Computed values

1. rhombohedral Li2SbNbO6 (R-3), +1.5% uniaxial strain along [0001]: MACE-MPA-0 (machine-learned potential) (remark: without LO-TO splitting) ω_max(Γ) 794 cm-1
2. tetragonal Sr2HfNbO6 (P4/mmm): SevenNet-0 (machine-learned potential) (remark: without LO-TO splitting) ω_max(Γ) 679 cm-1
3. CaHfH6 (R-3m): PET-OMat-S (machine-learned potential) (remark: without LO-TO splitting) ω_max(Γ) 1370 cm-1
4. B2 rubidium bromide, +0.75% uniaxial strain along [110]: DFT (r2SCAN) (remark: without LO-TO splitting) ω_max(Γ) 82 cm-1 [measured: RbBr (Fm-3m): highest zone-centre phonon 88 cm⁻¹ (film, far-infrared transmission)]
5. monoclinic In2GaAlO6 (Cm): SevenNet-0 (machine-learned potential) (remark: without LO-TO splitting) ω_max(Γ) 689 cm-1
6. orthorhombic In3GaSb2P2 (Cmm2): DFT (PBEsol) (remark: without LO-TO splitting) ω_max(Γ) 295 cm-1
7. hexagonal AuAgCu2In2 (P-6m2): PET-OMat-S (machine-learned potential) (remark: without LO-TO splitting) ω_max(Γ) 172 cm-1
8. rock-salt YAs (Fm-3m): DFT (PBEsol) (remark: without LO-TO splitting) ω_max(Γ) 189 cm-1
9. monoclinic Ga4P3Sb (Cm): PET-OMat-S (machine-learned potential) (remark: without LO-TO splitting) ω_max(Γ) 356 cm-1
10. ScInN2 (R-3m): DFT (PBEsol) (remark: without LO-TO splitting) ω_max(Γ) 580 cm-1
11. trigonal SnSi5 (P3m1): DFT (r2SCAN) (remark: without LO-TO splitting) ω_max(Γ) 494 cm-1
12. TiSi2C3 (P63mc): PET-MAD-S 1.6 (machine-learned potential) (remark: without LO-TO splitting) ω_max(Γ) 865 cm-1
13. PbFCl-type BaFBr, +2.4% uniaxial strain along [110], other dimensions held: DFT (PBEsol) (remark: without LO-TO splitting) ω_max(Γ) 255 cm-1
14. tetragonal tungsten silicide (I4/mmm), -1.5% biaxial strain in the (100) plane, other dimensions held: MACE-MPA-0 (machine-learned potential) (remark: without LO-TO splitting) ω_max(Γ) 435 cm-1 [measured: WSi2 (I4/mmm): highest zone-centre phonon 450 cm⁻¹ (film, Raman scattering)]
15. orthorhombic zirconium orthosilicate (P21212), on the lattice of GeSiO4: DFT (PBEsol) (remark: without LO-TO splitting) ω_max(Γ) 975 cm-1 [measured: unstrained ZrSiO4 (zircon, tetragonal, I41/amd): highest zone-centre phonon 1008 cm⁻¹ (Raman spectroscopy)]
16. B2 CoFe (Pm-3m): DFT (r2SCAN) (remark: without LO-TO splitting) ω_max(Γ) 276 cm-1
17. trigonal YScGaN3 (P3m1): PET-OMAD-S (machine-learned potential) (remark: without LO-TO splitting) ω_max(Γ) 627 cm-1
18. Al3PAs2 (I-4m2): PET-OMAD-S (machine-learned potential) (remark: without LO-TO splitting) ω_max(Γ) 419 cm-1
19. hexagonal LaBr3 (P63/m): DFT (PBE) (remark: without LO-TO splitting) ω_max(Γ) 149 cm-1
20. monoclinic lanthanum lutetium oxide (C2/m): MACE-MPA-0 (machine-learned potential) (remark: without LO-TO splitting) ω_max(Γ) 532 cm-1
21. orthorhombic Ti2V2Si3Pd (Pmmm): PET-OMat-S (machine-learned potential) (remark: without LO-TO splitting) ω_max(Γ) 390 cm-1
22. Ca2VN3 (C2/c), at 2 GPa: DFT (PBEsol) (remark: without LO-TO splitting) ω_max(Γ) 946 cm-1
23. tetragonal CdHg3Te4 (P-4m2), +4.5% shear strain between [100] and [001]: PET-OMat-S (machine-learned potential) (remark: without LO-TO splitting) ω_max(Γ) 137 cm-1
24. tetragonal InZrCN (P4/mmm): SevenNet-0 (machine-learned potential) (remark: without LO-TO splitting) ω_max(Γ) 512 cm-1